Computed values

compound, space group, system, theory, remark, result, experiment
hexagonal WSi2, P6222, "+2.4% biaxial strain in the (0001) plane, other dimensions held", HSEsol, -, calculated smallest direct gap 0.971 eV, -
Mg2TiSiO6, No. 146, +3% uniaxial strain parallel to [0001], rigid-ion Morse (force field), -, frequency of the lowest Γ-point optical mode (negative values denote imaginary frequencies) 181.4 cm-1, -
TlYSn2O6, No. 121, -, MACE-MPA-0 (machine-learned potential), -, formation enthalpy -1.96 eV per atom, -
Ti3AlC2, No. 194, "-3% biaxial strain parallel to (0001), zero out-of-plane strain", DFT (r2SCAN), -, mean nearest-neighbour distance 2.195 Å; minimum first-shell coordination distance d_min of Al 2.842 Å; longest Al–neighbour distance in the first coordination sphere 2.980 Å, -
GeSi2, No. 164, under biaxial strain of +3.6% in the (0001) plane, DFT (PBE), without LO-TO splitting, maximum zone-center phonon frequency (no LO-TO splitting) 469 cm-1, -
ordered Cd0.5Hg0.5S0.5Te0.5, No. 123, at a pressure of 3 GPa, DFT (PBE), -, cell volume per atom 24.1 Å³ per atom, -
příbramite (CuSbSe2), -, -, DFT (r2SCAN), doubtful, average electron effective mass 0.28 mₑ, -
α-Si3N4, P31c, -, GFN1-xTB (tight binding), -, cell volume per atom 11.4 Å³ per atom, volume 10.49 Å³/atom (diffraction)
NaMnO2, No. 2, at a pressure of 4.5 GPa, MS2, -, calculated band gap 2.00 eV, -
ordered InCl0.5I0.5, No. 38, +0.75% uniaxial strain parallel to [010], HSE06@PBE, -, calculated smallest direct gap 1.673 eV, -
W3SnS6Se2, Pm, -, DFT-LDA, -, calculated band gap 0.00 eV, -
Bi2SSeTe, -, isolated sheet, HSE03, doubtful, conduction band minimum below the vacuum level 5.04 eV, -
PtNi3Al4, No. 6, -, DFT (PBE), -, cell volume per atom 13.0 Å³ per atom, -
InAg3O2, No. 64, under biaxial strain of -1% in the (100) plane, DFT (PBEsol), -, calculated band gap 0.00 eV, -
2H-WSe2, No. 194, under biaxial strain of +2% in the (0001) plane, optB88-vdW, -, frequency of the lowest Γ-point optical mode (negative values denote imaginary frequencies) 20.01 cm-1, -
TlGaPAs, No. 46, -, MACE-MPA-0 (machine-learned potential), -, formation enthalpy -0.08 eV per atom, -
Li2NiH4, No. 139, -, MACE-MPA-0+D3(BJ) (machine-learned potential), -, formation enthalpy -0.33 eV per atom, -
ordered Ge0.4Si0.6, No. 12, -, GFN1-xTB (tight binding), -, cell volume per atom 22.9 Å³ per atom, -
CdZnO2, P-6m2, -, DFT (PBE), -, cell volume per atom 14.2 Å³ per atom, -
BiFeO3, No. 160, at a pressure of 4 GPa, DFT (r2SCAN), -, magnetization M 0.82 Bohr magnetons per atom, "BiFeO3 (perovskite): saturation moment per atom 0.01 μB (in a saturating field, 5 K, weak ferromagnetism of canted antiferromagnet, epitaxial film, SQUID magnetometry)"
Ga5ScN6, No. 156, -, DFT (PBEsol), doubtful: it includes the strain energy of another functional's geometry, formation enthalpy -0.92 eV per atom, -
ScAlO3, No. 127, -, hybrid DFT (HSE06), -, calculated smallest direct gap 3.949 eV, -
YLuO3, No. 156, "P3m1-ordered, unlike-pair fraction 33%", DFT (PBE), -, cell volume per atom 13.4 Å³ per atom, -
SnPt2Se6, No. 164, under biaxial strain of +2% in the (0001) plane, rev-vdW-DF2, -, calculated band gap 0.00 eV, -
fluorite-type NiSi2, -, -, optB88-vdW, -, electronic density of states near the Fermi level (within about 0.2 eV) 0.304 states/eV per atom; average Fermi velocity 7.169 10⁵ m/s, -
PbFe2SnO6, No. 123, at a pressure of 6 GPa, SCAN, -, electronic density of states near the Fermi level (within about 0.2 eV) 0.318 states/eV per atom; maximum local spin moment 3.129 μB, -
HgCd2S2Se, P3m1, -, DFT-LDA, without LO-TO splitting, maximum zone-center phonon frequency (no LO-TO splitting) 300 cm-1, -
PtCoSi2, No. 11, -, DFT-LDA, -, electronic density of states near the Fermi level (within about 0.2 eV) 0.214 states/eV per atom, -
LaCu2Sn2, No. 129, "+4.5% [001] uniaxial strain, lateral dimensions fixed", DFT (PBE), "doubtful: the k-mesh, or the interpolation on it, may be too coarse", electronic density of states near the Fermi level (within about 0.2 eV) 0.393 states/eV per atom, -
clausthalite (PbSe), -, -, DFT (PBEsol), -, calculated band gap 0.17 eV, "band gap 0.28 eV (cubic, 298 K)"
In3Ga2AlAs6, P-4m2, -, PET-OMAD-S+D3(BJ) (machine-learned potential), -, cell volume per atom 24.6 Å³ per atom, -
PdNi3GeSi3, No. 6, -, DFT (PBE), -, cell volume per atom 13.4 Å³ per atom, -